* hexagonal GeSe (germanium monoselenide) (space group P63/mmc, no. 194): rVV10 V/N 24 Å3/atom; vs expt.: GeSe (Pnma): volume 22.57 Å³/atom (diffraction)
* cubic Li-Ag compound LiAg2 (space group Fd-3m, no. 227): r²SCAN+D4 (remark: doubtful: it includes the strain energy of another functional's geometry) heat of formation 0.0 eV atom⁻¹
* trigonal ordered W0.5Mo0.5N (space group P-3m1, no. 164), +3% (0001) biaxial strain, out-of-plane dimension fixed: r2SCAN theoretical VBM–CBM gap 0.0 eV
* Pb2ScVO6 (space group P4/mmm): PET-OMat-S (machine-learned potential) V/N 13 Å3/atom
* tetragonal PTO (space group P4mm, no. 99), +0.8% isotropic strain within the (001) plane: LDA theoretical VBM–CBM gap 1.6 eV
* orthorhombic Hf3 O8 Si1 (space group Immm, no. 71), uniaxial ε_[010] = +1.6%, ε_⊥ = 0: PBEsol mean nearest-neighbour (NN) spacing 1.914 Å, minimum first-shell distance around Si 1.821 Å, maximum first-shell Si–neighbour separation r_max 1.911 Å
* Re2STe3 (space group P3m1): optB88-vdW V/N 24 Å3/atom
* hexagonal lithium iodate, +1% isotropic strain within the (0001) plane: PBE cell length a 5.578 Å, c-axis lattice parameter 5.276 Å, ρ_calc 4.249 g/cm³, mean nearest-neighbour (NN) spacing 1.887 Å, minimum first-shell distance around I 1.835 Å, maximum first-shell I–neighbour separation r_max 1.835 Å; vs expt.: unstrained LiIO3 (P63): a = 5.481 Å, density 4.48 g/cm³ (293 K)
* wurtzite gallium(III) nitride (space group P63mc, no. 186), +1.5% isotropic strain within the (0001) plane: r2SCAN theoretical direct band gap 2.123 eV; vs expt.: unstrained GaN (wurtzite, P63mc): band gap 3.4 eV (at Γ)
* cubic Li-Ni-Al compound LiNiAl2 (space group Fm-3m, no. 225), at p = 8 GPa: MACE-MPA-0 (machine-learned potential) lowest zone-center optical phonon frequency (negative if imaginary) 240.1 1/cm
* hexagonal Ni-Ag compound NiAg (space group P-6m2, no. 187): PBE (remark: without LO-TO splitting) highest optical phonon frequency at Γ 222 1/cm
* trigonal B1 Ga1 Sb2 (space group P3m1, no. 156): PBEsol heat of formation 0.3 eV atom⁻¹
* orthorhombic CdInAlO4 (cadmium indium aluminum oxide) (space group Imma, no. 74), +3% isotropic strain within the (001) plane: optB86b-vdW theoretical direct band gap 1.234 eV
* CsCl-type FeCo: PBE N(E) within ~0.2 eV of E_F 0.720 states/eV per atom, average Fermi velocity 3.847 10⁵ m/s, spin polarization near the Fermi level -57.49 %, Hill-averaged shear modulus G_H 91.13 GPa, VRH Young's modulus 235.9 GPa, C11 262.8 GPa
* tetragonal Pb3Ti2SnO9 (lead titanium tin oxide) (space group P4mm, no. 99): r2SCAN V/N 13 Å3/atom
* orthorhombic In2BiBr (indium bismuth bromide) (space group Imm2, no. 44), +1.5% isotropic strain within the (001) plane: PBE N(E) within ~0.2 eV of E_F 0.328 states/eV per atom, average Fermi velocity 6.459 10⁵ m/s